Q: What does r2SCAN meta-GGA give for Co$_{3}$VZr$_{2}$ in #194?
A: The calculated band gap is 0.00 eV.

Q: What does HISS give for the (110) surface of Co3Al in Fm-3m (5.9 Å film)?
A: The calculated band gap is 0.00 eV.

Task: estimate the HSE06 hybrid DFT result for BiInPd$_{4}$Sb$_{2}$ in #44.
Answer: calculated band gap 0.00 eV

Task: estimate the DFT (PBEsol) result for terbium dialuminide in #141.
Answer: calculated band gap 0.00 eV

Q: What does optPBE-vdW give for the (100) surface of AsMnO$_{8}$Y$_{2}$ in #119 (t$_{film}$ = 7.1 Å)?
A: The calculated band gap is 1.01 eV.

Q: What does DFT (PBEsol) give for double perovskite Ba$_{2}$O$_{6}$ScTa?
A: The calculated band gap is 3.09 eV.
Measurements on Ba2O6ScTa (Fm-3m) find a band gap of 4.66 eV (powder, diffuse reflectance).

Task: estimate the HSE06 hybrid DFT result for the (010) surface of Ga$_{3}$NPSb in #8 (t$_{film}$ = 5.6 Å).
Answer: calculated band gap 1.26 eV

Q: What does HSE06 hybrid DFT give for the (100) surface of dirubidium tetrachlorochromate in #139 (t$_{film}$ = 9.9 Å) (remark: doubtful)?
A: The calculated band gap is 0.69 eV.

Task: estimate the HSE06 hybrid DFT result for the (11-20) surface of BaPt in #194 (t$_{film}$ = 10.0 Å).
Answer: calculated band gap 0.00 eV

Task: estimate the sX-LDA result for the (110) surface of barium polonide in #225 (t$_{film}$ = 12.5 Å).
Answer: calculated band gap 1.25 eV

Task: estimate the rVV10 result for HfSe$_{6}$Ta$_{2}$ in #12.
Answer: calculated band gap 0.00 eV

Q: What does MS2 give for β-tridymite silicon dioxide?
A: The calculated band gap is 5.84 eV.
When SiO2 (phase not stated) is measured, the band gap is 9.0 eV (indirect).